Simulation summary

DFT (PBEsol) gives InGa2AlAs4 (I-42m) a volume of 24.0 Å³ per atom.
r2SCAN meta-GGA predicts that rhombohedral ordered Ge₁.₅Sn₁.₅C (R3m, rhombohedral) has a volume of 20.3 Å³ per atom.
DFT (PBEsol) gives monoclinic InGaScAsS₃ (Cm, monoclinic) a volume of 25.9 Å³ per atom.
TM gives γ-Ge₃N₄ (Fd3̄m, cubic) (pressurized to 10 GPa) a volume of 9.6 Å³ per atom.
DFT (PBEsol) gives η-AuSn₄ (Ccce, orthorhombic) (uniaxial strain ∥ [100]: -3%) a volume of 24.7 Å³ per atom. Experimentally, unstrained AuSn4 (Aea2) has a volume of 24.84 Å³/atom (diffraction).
MACE-MPA-0 (machine-learned potential) predicts that orthorhombic SrLuAuS₃ (Cmcm, orthorhombic) has a volume of 22.3 Å³ per atom.
PET-OMat-S (machine-learned potential) predicts that orthorhombic V₃Mn (Cmmm, orthorhombic) has a volume of 12.7 Å³ per atom.
PET-MAD-S 1.6 (machine-learned potential) gives tetragonal ordered CsCl₀.₅Br₀.₅ (P4/mmm, tetragonal) a volume of 45.8 Å³ per atom.
HSE06+D3 gives Zr3SeS5 (R3) (+0.5% biaxial strain in the (0001) plane) a volume of 23.9 Å³ per atom.
optPBE-vdW gives tetragonal MgZn₂Se₃ (I4̄m2, tetragonal) (under biaxial strain of -2% in the (001) plane) a volume of 24.5 Å³ per atom.
SevenNet-0 (machine-learned potential) predicts that orthorhombic LaScO3 (Pnma) (+1.6% biaxial strain in the (001) plane) has a volume of 13.8 Å³ per atom. Measurements on unstrained LaScO3 (Pnma) find a volume of 13.31 Å³/atom (diffraction).
mBEEF predicts that trigonal Sc₃HfAl₂C₂ (P3m1, trigonal) has a volume of 17.3 Å³ per atom.
HSE06 hybrid DFT gives hexagonal AuCuGa₂O₄ (P6̄m2, hexagonal) (pressurized to 4 GPa) a volume of 11.3 Å³ per atom.
AM05 gives tetragonal ZrTiAs (I4/mmm, tetragonal) (pressurized to 5 GPa) a volume of 16.6 Å³ per atom.
DFT (PBEsol) gives RbY2InS4 (P-6m2) (-1% biaxial strain in the (11-20) plane) a volume of 25.1 Å³ per atom.
DFT-LDA gives hexagonal Nb₂Ni (P6₃/mmc, hexagonal) a volume of 14.8 Å³ per atom.
mBEEF predicts that hexagonal RbInPH (P6₃mc, hexagonal) has a volume of 25.6 Å³ per atom.
optB88-vdW gives rhombohedral Hf₃SeS₅ (R3, rhombohedral) a volume of 22.5 Å³ per atom.
r2SCAN+D3(BJ) predicts that CdZn3Se4 (R3m) (-2.4% biaxial strain in the (11-20) plane) has a volume of 23.1 Å³ per atom.
DFT (PBEsol) gives CrB4 (Immm) (+0.8% uniaxial strain along [100]) a volume of 7.3 Å³ per atom. Experiment gives unstrained CrB4 (Immm) a volume of 7.48 Å³/atom (293 K, diffraction).
MACE-MPA-0 (machine-learned potential) predicts that orthorhombic Ba₄BiCl₅ (Immm, orthorhombic) has a volume of 39.5 Å³ per atom.
HSE12s predicts that ZnCdO2 (P-6m2) has a volume of 13.5 Å³ per atom.
BEEF-vdW predicts that WZ InAs (under biaxial strain of -4.5% in the (0001) plane) has a volume of 28.3 Å³ per atom. When unstrained InAs (F-43m) is measured, the volume is 27.79 Å³/atom (diffraction).
PET-OMat-S (machine-learned potential) gives MgSe2 (C2/m) a volume of 25.2 Å³ per atom.
EAM (force field) gives NiAu4 (I4/m) a volume of 15.9 Å³ per atom.
MACE-MPA-0 (machine-learned potential) predicts that tetragonal ordered IrIn₀.₅Ga₀.₅ (P4/mmm, tetragonal) has a volume of 15.6 Å³ per atom.
DFT (PBEsol) predicts that Ti2CuAl2 (I4mm) has a volume of 14.7 Å³ per atom.
SG4 predicts that wurtzite ZnS (P6₃mc, hexagonal) has a volume of 19.2 Å³ per atom. As measured, it has a volume of 19.81 Å³/atom (diffraction).
r2SCAN meta-GGA gives rhombohedral PbSnSSe (R3m, rhombohedral) a volume of 27.0 Å³ per atom.
DFT (PBEsol) gives Ni2In-type SrF2 (P63/mmc) a volume of 13.9 Å³ per atom. Experimentally, SrF2 (Fm-3m) has a volume of 16.26 Å³/atom (diffraction).
optPBE-vdW predicts that elpasolite K₂LiAlF₆ has a volume of 12.5 Å³ per atom. In experiments on it, the volume is 12.06 Å³/atom (diffraction).
HISS+SOC gives orthorhombic Mg₃MoP₄ (Pmn2₁, orthorhombic) a volume of 23.5 Å³ per atom.